DFT results

α-BiAsO4
functional: DD-RSH-CAM with spin-orbit coupling
calculated band gap: 5.33 eV

ordered Mg0.25Zn0.75Te (P-43m, no. 215)
functional: r2SCAN+rVV10
density: 5.16 g/cm³
energy above competing phases: 17 meV/atom
cohesive energy: 2.75 eV/atom

Hf3InB5 (P-6m2, no. 187)
functional: r2SCAN meta-GGA
bulk modulus: 189 GPa

Mg2V2O7 (C2/c)
functional: HSE06 hybrid DFT
calculated least direct gap: 4.85 eV

Sc2AuAl3 (P4332, no. 212), without spin polarization
functional: r2SCAN meta-GGA
formation energy: -0.66 eV per atom

LaCo9Si4 (I4/mcm, no. 140)
functional: r2SCAN meta-GGA
calculated band gap: 0.00 eV
measured: band gap 0 eV (a metal, no gap)

cubic GeTe
functional: r2SCAN meta-GGA
formation energy: 0.00 eV per atom
measured: GeTe (R3m): formation enthalpy -33.5 kJ/mol

(331) G-phase Ta6Ni16Ge7 surface, without spin polarization
functional: r2SCAN meta-GGA
surface energy: 2.20 J/m²